hexagonal InAg2 [P63/mmc] was studied in PBE, where its volumetric mass density equals 9.258 g/cc, its mean NN distance equals 2.837 angstrom, its unit-cell parameter a equals 4.836 angstrom, its c equals 5.856 angstrom and its first-shell ⟨d⟩ at the Ag site equals 3.073 angstrom.

Within PBEsol, trigonal GeSi2 [P-3m1] (remark: without LO-TO splitting) is found to have a top zone-centre optical mode of 489 cm⁻¹.

Within PBE, Cs2TiCl6 [Fm-3m] is found to have a cell volume per atom of 33.4 Å3/atom. When it is measured, the volume is 29.64 Å³/atom (diffraction).

W was studied in LDA, where its DOS near E_F (about ±0.2 eV) equals 0.475 states/eV per atom, its average band velocity magnitude at E_F equals 8.426 10⁵ m/s, its polycrystalline shear modulus in the Voigt-Reuss-Hill approximation equals 160.8 GPa, its aggregate Young's modulus Y (VRH) equals 416.4 GPa, its stiffness matrix element C11 equals 570.0 GPa and its stiffness matrix element C12 equals 220.9 GPa. Measurements on it find a shear modulus of 148 GPa (drawn), a Young's modulus of 405 GPa (298 K, fibre), a C11 of 502 GPa (single crystal, 298 K) and a C12 of 198 GPa (bcc).

Within PBEsol, orthorhombic Sn8AuAg [C222] is found to have a cell volume per atom of 24.9 Å3/atom.

monoclinic AlIn3As4 [Cm] was studied in PBEsol, where its d_min(In–first shell) equals 2.603 angstrom and its maximum first-shell bond length around indium equals 2.656 angstrom.

cubic Zr2CN [Fd-3m] was studied in PET-OMAD-S (machine-learned potential), where its energy relative to the R-3m ordering equals 0.038 meV atom⁻¹.

Within LDA, tetragonal TaFePb2O6 [P4/mmm] (+2.4% biaxial strain in the (001) plane, other dimensions held) (remark: not the ground state) is found to have a DOS near E_F (about ±0.2 eV) of 0.314 states/eV per atom, a spin polarisation in the vicinity of the Fermi level of -46.49 % and a maximum atom-resolved spin moment of 3.251 μ_B. Experimentally, unstrained TaFePb2O6 (alloy, R3m) has an ordered moment of 3.08 μB (for Fe, 10 K, neutron powder diffraction).

Li7TaO6 [R3] was studied in LAK, where its directionally averaged hole effective mass (harmonic mean) equals 1.201 mₑ.

antifluorite Li2S [Fm-3m] was studied in PBE (remark: without LO-TO splitting), where its top zone-centre optical mode equals 374 cm⁻¹. Experimentally, it has a highest zone-centre phonon of 373 cm⁻¹ (powder, Raman spectroscopy).

orthorhombic Al2CuCo [Cmme] was studied in PBEsol, where its DOS near E_F (about ±0.2 eV) equals 0.113 states/eV per atom.

CsNaOs4O12 [I-4m2] was studied in r2SCAN, where its cell volume per atom equals 14.3 Å3/atom.

Within vdW-DF-cx, hexagonal Cu6RhIr [P-6m2] is found to have a DOS near E_F (about ±0.2 eV) of 0.885 states/eV per atom.

Within LDA, rhombohedral CdCs2Se2O6 [R-3m] (+1.5% biaxial strain in the (10-10) plane) is found to have a unit-cell parameter a of 5.725 angstrom, a c of 20.46 angstrom, a volumetric mass density of 5.352 g/cc, a mean NN distance of 2.015 angstrom, a d_min(Cd–first shell) of 2.293 angstrom and a maximum first-shell bond length around cadmium of 2.323 angstrom. As measured, unstrained CdCs2Se2O6 (R-3m) has a = 5.825, c = 20.801 Å (298 K, diffraction).

Within PBE0@PBE, a two-dimensional crystal of Pt2SnS2Te3Se (-2.4% uniaxial strain along a shortest lattice vector) (remark: doubtful) is found to have an ionization potential of 5.89 eV.

Within r²SCAN+D3(BJ), a two-dimensional crystal of AuHO2 (remark: doubtful) is found to have an electron affinity (EA) of 4.79 eV.